Simulation summary

Within DFT (PBEsol), HfO2 in P42/nmc (+4.5% biaxial strain in the (001) plane, other dimensions held) is found to have a lowest optical-branch frequency at the BZ center (negative for an imaginary mode) of -101.2 1/cm, an orientationally averaged electronic relative permittivity εr,∞ of 5.178, a direction-averaged n(0) of 2.276 and a birefringence Δn (ne − no) of -0.203. Measurements on unstrained HfO2 (phase not stated) find an electronic permittivity of 4 (from refractive index squared) and a refractive index of 1.95 (infrared).
Within WC, AsBaPSr₂ in P4mm is found to have a harmonic average of the effective mass of holes over crystal directions of 2.855 m_e.
SnHgSe2 in R-3m was studied in DFT (PBE) (remark: without LO-TO splitting), where its highest phonon wavenumber at q = 0 (without LO–TO splitting) equals 125 1/cm.
CdGe₂O₇Sn in C2 (+2% uniaxial strain along [100]) was studied in MACE-MPA-0 (machine-learned potential), where its E_strain equals 1.944 meV atom⁻¹ and its uniaxial stress (+ tensile, − compressive) equals 2.319 GPa.
B₄N₆ScY in Cm was studied in PBEsol0, where its theoretical bandgap energy equals 3.95 eV.
Within DFT (PBE), CdMgS₃Zn in P3m1 is found to have a harmonic average of the effective mass of holes over crystal directions of 0.465 m_e, a GH of 21.26 GPa, an E_Hill of 56.87 GPa, an elastic modulus C11 of 90.89 GPa and an elastic modulus C12 of 42.02 GPa.
As₂GaIn₂P in Cm (+1% biaxial strain in the (001) plane) was studied in DFT (PBEsol) (remark: without LO-TO splitting), where its highest phonon wavenumber at q = 0 (without LO–TO splitting) equals 333 1/cm.
ordered MnSe₀.₅Te₀.₅ in R3̄m was studied in PET-OMat-S (machine-learned potential), where its mean atomic volume equals 21.6 Å³/atom.
ordered In₀.₂₅Ga₀.₂₅Al₀.₅N in Cm (+2% biaxial strain in the (001) plane) was studied in DFT (PBEsol), where its harmonic average of the effective mass of holes over crystal directions equals 0.545 m_e, its E_strain equals 8.876 meV atom⁻¹ and its average of the two in-plane principal stresses (tension taken as positive) equals 5.966 GPa.
FeNi in P4/mmm (on the lattice of FePd) was studied in DFT (PBEsol), where its mean nearest-neighbour distance equals 2.643 Å and its average distance from the Ni site to its 12 nearest neighbors equals 2.650 Å.
AsIZn₂ in P6̄m2 was studied in DFT (PBEsol), where its mean atomic volume equals 21.7 Å³/atom.
Within DFT (PBEsol), GeHfO₈Si₂ in Pmmm is found to have an electron effective mass m* of 0.52 m_e.
Within GFN1-xTB (tight binding), In4P3As in Cm is found to have a mean atomic volume of 26.9 Å³/atom.
ordered Ta₃.₅Nb₀.₅CN in Pm (-3.6% biaxial strain in the (010) plane) was studied in r2SCAN meta-GGA, where its a-axis length equals 4.723 Å, its unit-cell edge length b equals 3.187 Å, its cell parameter along the c axis equals 10.37 Å, its mass per unit volume equals 15.01 g/cm^3, its mean nearest-neighbour distance equals 2.107 Å and its smallest first-neighbour distance of carbon equals 2.113 Å.
rutile O₂V (+2.4% biaxial strain in the (001) plane) was studied in MACE-MPA-0 (machine-learned potential), where its mean atomic volume equals 10.6 Å³/atom. Experimentally, unstrained O2V (P42/mnm) has a volume of 9.77 Å³/atom (diffraction).
NbS₃TeW in P3m1 was studied in DFT-LDA, where its N(E) within ~0.2 eV of EF equals 0.705 states/eV per atom.
Within DFT (PBEsol), ordered Ga₀.₅Al₀.₅Sb in R3m (-1.5% uniaxial strain along [11-20]) (remark: doubtful: the gap is so narrow that the bands may be inverted) is found to have a harmonic average of the effective mass of holes over crystal directions of 0.068 m_e.
Within DFT (PBEsol), C₂SnTi in R3̄m (on the lattice of SnTiN2) is found to have a theoretical bandgap energy of 0.00 eV.
Within DFT (PBE), ordered Sn₀.₇₅Si₀.₂₅ in P3m1 (-2% biaxial strain in the (0001) plane) is found to have a mean atomic volume of 31.1 Å³/atom.
Within DFT (PBEsol), hexagonal close-packed Ir (+3% biaxial strain in the (11-20) plane) (remark: doubtful) is found to have a mean Fermi speed of 4.938 10⁵ m/s.
YSi in Fm-3m was studied in DFT (PBE), where its mass per unit volume equals 3.955 g/cm^3, its mean nearest-neighbour distance equals 2.907 Å, its a-axis length equals 5.813 Å and its shortest distance between yttrium and a neighbouring atom equals 2.907 Å. When YSi (Cmcm) is measured, the density is 4.53 g/cm³ (X-ray).
γ-ClCu (+1% uniaxial strain along [001]) was studied in RPBE, where its theoretical direct band gap equals 0.540 eV. As measured, unstrained ClCu (F-43m) has a band gap of 3.4 eV (direct).
AlInO₃ in R3̄ (on the lattice of GaAlO3) was studied in DFT (PBE), where its theoretical bandgap energy equals 3.09 eV.
Cu₂NiZn in P4/mmm was studied in DFT (PBEsol), where its a-axis length equals 3.541 Å, its cell parameter along the c axis equals 3.647 Å, its mass per unit volume equals 9.119 g/cm^3, its mean nearest-neighbour distance equals 2.504 Å, its smallest first-neighbour distance of nickel equals 2.504 Å and its longest Ni–neighbour distance in the first coordination sphere equals 2.542 Å. As measured, it has a = 3.635, c = 3.635 Å (diffraction).